[HSE06] InBPSb (Pmmm) (remark: doubtful): mean Fermi speed = 11.19 10⁵ m/s
[r²SCAN] GdRu₂GeSi (No. 107): calculated band gap = 0.00 eV
[PET-OMat-S (machine-learned potential)] Na2YScTe4 (P2/m): isotropic shear modulus μ (Hill approximation) = 17.60 GPa, E_VRH = 44.37 GPa, ν_VRH = 0.260, longitudinal sound speed in the polycrystalline material = 3.418 km/s, shear sound speed (polycrystalline) = 1.945 km/s, Debye temperature from elastic constants = 205.4 K
[GGA-PBEsol] Pb₇S₆Se (No. 148): formation energy from the elements = -0.55 eV/atom
[r²SCAN] Ti₆Y₂N (No. 164): unit-cell edge length a = 6.398 angstrom, lattice parameter c = 4.805 angstrom, mass density = 4.670 g/cm³, average nearest-neighbour interatomic distance = 2.297 angstrom, d_min(Y–first shell) = 3.112 angstrom, longest Y bond length in the first coordination shell = 3.204 angstrom
[r²SCAN] NiPtCuAl₃ (No. 25): DOS near EF (about ±0.2 eV) = 0.397 states/eV per atom
[r²SCAN] V₃NbW₂Ag₂ (No. 25), pressure: 3 GPa: volume per atom = 15.4 Å3/atom
[PET-OMat-S (machine-learned potential)] Ba₃Sr₅Mg (No. 44), under biaxial strain of +1.5% in the (010) plane, other dimensions fixed: energy relative to the unstrained structure = 1.806 meV per atom, mean in-plane stress σ∥ (positive = tensile) = 0.345 GPa
[r²SCAN] IrIn₄ (No. 229): formation energy from the elements = -0.10 eV/atom
[HSE06+BSE] SeOH₂ (No. 29), pressure: 1.5 GPa: real part of the complex refractive index at 589 nm with excitonic effects = 2.320
[r²SCAN] HgTl₂PbBr₄ (No. 12): volume per atom = 34.5 Å3/atom
[SG4] LuNi₄Ga₂Al (No. 166), (101̄0) biaxial strain, ε = -1%: calculated band gap = 0.00 eV
[r2SCAN+D3(BJ)-ATM] C₇H₃ClN₂O₂ (No. 2), pressure: 3 GPa (remark: doubtful): direction-averaged hole mass mh (harmonic mean) = 2.847 mₑ
[LDA] PuGa₂ (No. 191) (remark: doubtful: it relaxed to a cell whose proportions differ from the given one's by over 8%): lowest zone-center optical phonon frequency (negative if imaginary) = 96.99 cm^-1
[r²SCAN] Cd₇ZnSeTe₇ (No. 160), under biaxial strain of +2% in the (0001) plane, other dimensions fixed: energy relative to the unstrained structure = 7.062 meV per atom, mean in-plane stress σ∥ (positive = tensile) = 1.793 GPa
[r2SCAN+rVV10] In2O3 (Cmc21), +3% biaxial strain in the (001) plane: volume per atom = 19.3 Å3/atom [observed: unstrained In2O3 (R-3c): volume = 12.61 Å³/atom (diffraction)]
[HSE06+D3(BJ)] AuCl₃ (No. 14): calculated band gap = 2.37 eV
[GGA-PBEsol] Fe2Co3Mn4 (C2/m) (remark: doubtful): formation energy from the elements = 0.00 eV/atom
[HSE06] K₂CaCd₂Te₄ (No. 12), at the lattice parameters of K₂SrCd₂Te₄: calculated band gap = 2.09 eV
[GGA-PBEsol] Fe₃Pt (No. 65), at the lattice parameters of Fe₃Ni: average nearest-neighbour interatomic distance = 2.348 angstrom, average distance from the Pt site to its 8 nearest neighbors = 2.467 angstrom
[PBEsol+DMFT] MoMnOsZn (No. 216): maximum long-time d-shell magnetic moment in the paramagnetic phase = 1.609 Bohr magnetons, maximum short-time (τ = 0) d-shell moment = 2.524 Bohr magnetons, quasiparticle mass enhancement 1/Z = 2.457
[rev-vdW-DF2] SnSi4C3Ge2 (Imm2), +0.5% biaxial strain in the (100) plane: DOS near EF (about ±0.2 eV) = 0.172 states/eV per atom, energy relative to the unstrained structure = 0.215 meV per atom, mean in-plane stress σ∥ (positive = tensile) = 0.490 GPa
[r²SCAN] CuFe₂Se₄ (No. 12): DOS near EF (about ±0.2 eV) = 0.606 states/eV per atom, DOS spin polarization near EF = 22.65 %, maximum atom-resolved spin moment = 2.949 Bohr magnetons
[vdW-DF2] Ta4NbV3Fe4 (P2/m): DOS near EF (about ±0.4 eV) = 1.293 states/eV per atom
[r²SCAN] InB₃N₄ (No. 44) (remark: doubtful: the gap is so narrow that the bands may be inverted): effective mass of electrons = 0.64 mₑ
[MACE-MPA-0 (machine-learned potential)] Y₅OSe₄ (No. 87): isotropic shear modulus μ (Hill approximation) = 37.51 GPa, E_VRH = 95.77 GPa, c11 = 148.6 GPa, c12 = 44.44 GPa, c13 = 20.50 GPa, c33 = 175.2 GPa
[SOGGA] EuAgTeF (No. 129): maximum atom-resolved spin moment = 6.630 Bohr magnetons
[GGA-PBEsol] NbMoRu₂Co₂ (No. 8), (001) biaxial strain, ε = -1%: DOS near EF (about ±0.4 eV) = 1.044 states/eV per atom, energy relative to the unstrained structure = 4.243 meV per atom, mean in-plane stress σ∥ (positive = tensile) = -5.023 GPa
[PET-MAD-S 1.6 (machine-learned potential)] PdCu₄ (No. 84), (001) biaxial strain, ε = +2.4%: energy relative to the unstrained structure = 4.102 meV per atom, mean in-plane stress σ∥ (positive = tensile) = 2.104 GPa
[GGA-PBEsol] BaNiTe2O8 (R-3): formation energy from the elements = -1.23 eV/atom
[PET-OMat-S (machine-learned potential)] Mn₃FePd₄ (No. 10), (001) biaxial strain, ε = -1%: energy relative to the unstrained structure = 2.287 meV per atom, mean in-plane stress σ∥ (positive = tensile) = -2.537 GPa
[SG4] SrLa2SnO6 (R-3), on the lattice of CaLa2SnO6: direction-averaged hole mass mh (harmonic mean) = 1.080 mₑ